Simulation summary

B2 AlCo, under biaxial strain of -1% in the (001) plane by DFT (PBEsol) → calculated density 6.415 g cm⁻³, mean nearest-neighbor separation 2.436 angstrom, minimum distance from Co to its nearest neighbors 2.436 angstrom, maximum first-shell bond length around cobalt 2.436 angstrom, strain perpendicular to the (001) plane 0.917 %; vs measured: unstrained AlCo (B2, Pm-3m): density = 6.14 g/cm³ (from lattice parameters)
K2MgF4 (I4/mmm) by DFT (PBEsol) → calculated density 2.879 g cm⁻³, mean nearest-neighbor separation 2.168 angstrom, lattice parameter a 3.965 angstrom, unit cell dimension c 13.10 angstrom, mean bond length between the Mg site and its 6 nearest neighbours 1.988 angstrom; vs measured: density = 2.88 g/cm³ (pycnometry), a = 3.955 Å (X-ray diffraction)
AgAu3 intermetallic (P-3m1, No. 164) by DFT (PBEsol) → calculated density 17.16 g cm⁻³, mean nearest-neighbor separation 2.862 angstrom, lattice parameter a 2.862 angstrom, unit cell dimension c 9.528 angstrom, mean bond length between the Au site and its 12 nearest neighbours 2.885 angstrom
Sc4Se3N (Pm-3m) by DFT (PBEsol) → calculated density 5.074 g cm⁻³, mean nearest-neighbor separation 2.602 angstrom, lattice parameter a 5.204 angstrom, average nearest-neighbor distance around Se (CN = 6) 2.602 angstrom, average nearest-neighbor distance around N (CN = 6) 2.602 angstrom
fluorite-type AuIn2, under biaxial strain of -1% in the (001) plane by DFT (PBEsol) → calculated density 10.23 g cm⁻³, mean nearest-neighbor separation 2.823 angstrom, minimum distance from Au to its nearest neighbors 2.823 angstrom, maximum first-shell bond length around gold 2.823 angstrom, strain perpendicular to the (001) plane 1.339 %; vs measured: unstrained AuIn2 (Fm-3m): density = 10.3 g/cm³
C3Ca2MgN6 (C2/m, No. 12) by DFT (PBEsol) → calculated density 2.386 g cm⁻³, mean nearest-neighbor separation 1.515 angstrom, lattice parameter a 6.103 angstrom, lattice parameter b 10.58 angstrom, unit cell dimension c 5.254 angstrom, lattice angle β of the conventional cell 112.9 °
MgHgSe2 (magnesium mercury selenide) (P-4m2, No. 115) by DFT (PBEsol) → calculated density 5.777 g cm⁻³, mean nearest-neighbor separation 2.594 angstrom, lattice parameter a 4.306 angstrom, unit cell dimension c 5.933 angstrom, mean bond length between the Hg site and its 4 nearest neighbours 2.659 angstrom
TiAg intermetallic (P4/nmm, No. 129) by DFT (PBEsol) → calculated density 7.882 g cm⁻³, mean nearest-neighbor separation 2.750 angstrom, lattice parameter a 3.234 angstrom, unit cell dimension c 6.275 angstrom, mean bond length between the Ti site and its 14 nearest neighbours 2.956 angstrom; vs measured: a = 2.903 Å
Li2RhAl (F-43m) by DFT (PBEsol) → calculated density 4.560 g cm⁻³, mean nearest-neighbor separation 2.571 angstrom, lattice parameter a 5.938 angstrom, mean bond length between the Rh site and its 8 nearest neighbours 2.571 angstrom; vs measured: a = 6.011 Å (diffraction)
InAuCuSn (P3m1) by DFT (PBEsol) → calculated density 10.26 g cm⁻³, mean nearest-neighbor separation 2.661 angstrom, lattice parameter a 4.195 angstrom, unit cell dimension c 5.247 angstrom, mean bond length between the Cu site and its 8 nearest neighbours 2.681 angstrom
B2 CuPd by DFT (PBEsol) → calculated density 10.86 g cm⁻³, mean nearest-neighbor separation 2.565 angstrom, lattice parameter a 2.962 angstrom, mean bond length between the Pd site and its 8 nearest neighbours 2.565 angstrom; vs measured: a = 3.001 Å (skaergaardite, cubic)
K2CdCl4 (potassium cadmium chloride) (I4/mmm, No. 139) by DFT (r2SCAN) → calculated density 2.623 g cm⁻³, mean nearest-neighbor separation 2.726 angstrom, lattice parameter a 5.194 angstrom, unit cell dimension c 15.60 angstrom, mean bond length between the K site and its 9 nearest neighbours 3.482 angstrom
AgCuSn2 (P-3m1) by DFT (PBEsol) → calculated density 8.376 g cm⁻³, mean nearest-neighbor separation 2.666 angstrom, lattice parameter a 4.203 angstrom, unit cell dimension c 5.299 angstrom, mean bond length between the Ag site and its 8 nearest neighbours 2.804 angstrom
ZnAl2Se4 (zinc aluminum selenide) (Fd-3m, No. 227) by DFT (PBEsol) → calculated density 4.914 g cm⁻³, mean nearest-neighbor separation 2.477 angstrom, lattice parameter a 10.56 angstrom, mean bond length between the Se site and its 4 nearest neighbours 2.524 angstrom; vs measured: density = 4.84 g/cm³ (spinel, metastable high-pressure phase, X-ray density), a = 10.61 Å (diffraction)
WAs (tungsten arsenide) (I41md, No. 109) by DFT (PBEsol) → calculated density 13.40 g cm⁻³, mean nearest-neighbor separation 2.546 angstrom, lattice parameter a 3.346 angstrom, unit cell dimension c 11.46 angstrom, mean bond length between the W site and its 6 nearest neighbours 2.547 angstrom
AuAg2Ga intermetallic (P-6m2, No. 187) by DFT (PBEsol) → calculated density 12.09 g cm⁻³, mean nearest-neighbor separation 2.787 angstrom, lattice parameter a 2.903 angstrom, unit cell dimension c 9.083 angstrom, mean bond length between the Ga site and its 12 nearest neighbours 2.827 angstrom
KLiSe (P4/nmm) by DFT (PBEsol) → calculated density 2.907 g cm⁻³, mean nearest-neighbor separation 2.851 angstrom, lattice parameter a 4.458 angstrom, unit cell dimension c 7.187 angstrom, mean bond length between the Se site and its 4 nearest neighbours 2.625 angstrom; vs measured: a = 4.517, c = 7.241 Å (diffraction)
Rb4IF3 (Pm-3m) by DFT (PBEsol) → calculated density 3.357 g cm⁻³, mean nearest-neighbor separation 3.192 angstrom, lattice parameter a 6.383 angstrom, average nearest-neighbor distance around I (CN = 6) 3.192 angstrom, average nearest-neighbor distance around F (CN = 6) 3.192 angstrom
VSe (vanadium selenide) (P63/mmc, No. 194) by DFT (PBEsol) (remark: not the ground state) → calculated density 6.485 g cm⁻³, mean nearest-neighbor separation 2.553 angstrom, lattice parameter a 3.655 angstrom, unit cell dimension c 5.750 angstrom, mean bond length between the V site and its 8 nearest neighbours 2.634 angstrom; vs measured: a = 3.587, c = 5.989 Å (hexagonal)
ScGaAlN3 (scandium gallium aluminum nitride) (P3m1, No. 156) by DFT (PBEsol) → calculated density 5.282 g cm⁻³, mean nearest-neighbor separation 2.104 angstrom, lattice parameter a 3.020 angstrom, unit cell dimension c 7.312 angstrom, mean bond length between the Ga site and its 6 nearest neighbours 2.125 angstrom
NbTiMo2 (Fm-3m) by DFT (PBEsol) → calculated density 8.755 g cm⁻³, mean nearest-neighbor separation 2.736 angstrom, lattice parameter a 6.320 angstrom, mean bond length between the Ti site and its 8 nearest neighbours 2.736 angstrom
TiWIrCu intermetallic (P4mm, No. 99) by DFT (r2SCAN) → calculated density 13.97 g cm⁻³, mean nearest-neighbor separation 2.613 angstrom, lattice parameter a 3.146 angstrom, unit cell dimension c 5.853 angstrom, mean bond length between the Ir site and its 14 nearest neighbours 2.834 angstrom
CsRb3Pd2C4 (cesium rubidium palladium carbide) (Cm, No. 8) by DFT (PBEsol) → calculated density 4.075 g cm⁻³, mean nearest-neighbor separation 2.169 angstrom, lattice parameter a 14.04 angstrom, lattice parameter b 5.399 angstrom, unit cell dimension c 9.373 angstrom, lattice angle β of the conventional cell 131.8 °
HfScN2 (hafnium scandium nitride) (P4/mmm, No. 123), superlattice with 1/1 periodicity by DFT (PBEsol) → calculated density 9.311 g cm⁻³, mean nearest-neighbor separation 2.234 angstrom, lattice parameter a 3.168 angstrom, unit cell dimension c 4.468 angstrom, average nearest-neighbor distance around Hf (CN = 6) 2.238 angstrom, average nearest-neighbor distance around Sc (CN = 6) 2.238 angstrom
HfWC (hafnium tungsten carbide) (P3m1, No. 156) by DFT (PBEsol) → calculated density 15.04 g cm⁻³, mean nearest-neighbor separation 2.171 angstrom, lattice parameter a 3.093 angstrom, unit cell dimension c 4.989 angstrom, mean bond length between the Hf site and its 3 nearest neighbours 2.237 angstrom
rock-salt NaBr (Fm-3m) by DFT (PBEsol) → calculated density 3.277 g cm⁻³, mean nearest-neighbor separation 2.965 angstrom, lattice parameter a 5.930 angstrom, mean bond length between the Na site and its 6 nearest neighbours 2.965 angstrom; vs measured: density = 3.2 g/cm³ (single crystal, 293 K), a = 5.96 Å (cubic, single crystal)
Ga3P4Sb (I-42m, No. 121) by DFT (PBEsol) → calculated density 4.252 g cm⁻³, mean nearest-neighbor separation 2.389 angstrom, lattice parameter a 5.632 angstrom, unit cell dimension c 11.20 angstrom, mean bond length between the Sb site and its 4 nearest neighbours 2.676 angstrom
rock-salt ZrC (Fm-3m), +3% biaxial strain in the (001) plane by DFT (PBEsol) → calculated density 6.428 g cm⁻³, mean nearest-neighbor separation 2.306 angstrom, minimum distance from C to its nearest neighbors 2.306 angstrom, maximum first-shell bond length around carbon 2.405 angstrom, strain perpendicular to the (001) plane -1.206 %; vs measured: unstrained ZrC (face-centred cubic, Fm-3m): density = 6.66 g/cm³ (ceramic)
CrW intermetallic (Pm-3m, No. 221) by DFT (PBEsol) → calculated density 14.57 g cm⁻³, mean nearest-neighbor separation 2.594 angstrom, average nearest-neighbor distance around Cr (CN = 8) 2.594 angstrom, average nearest-neighbor distance around W (CN = 8) 2.594 angstrom
TaMo2B6 (tantalum molybdenum boride) (R-3m, No. 166) by DFT (PBEsol) → calculated density 9.199 g cm⁻³, mean nearest-neighbor separation 1.944 angstrom, lattice parameter a 5.287 angstrom, unit cell dimension c 9.793 angstrom, average nearest-neighbor distance around Ta (CN = 12) 2.411 angstrom, average nearest-neighbor distance around Mo (CN = 12) 2.400 angstrom
Cs4I3Cl (Im-3m) by DFT (PBEsol) → calculated density 4.549 g cm⁻³, mean nearest-neighbor separation 3.830 angstrom, lattice parameter a 8.845 angstrom, average nearest-neighbor distance around Cl (CN = 8) 3.830 angstrom, average nearest-neighbor distance around I (CN = 8) 3.830 angstrom
TiMo3 intermetallic (Cmmm, No. 65) by DFT (PBEsol) → calculated density 9.075 g cm⁻³, mean nearest-neighbor separation 2.689 angstrom, lattice parameter a 3.123 angstrom, lattice parameter b 4.478 angstrom, unit cell dimension c 8.785 angstrom, mean bond length between the Ti site and its 8 nearest neighbours 2.718 angstrom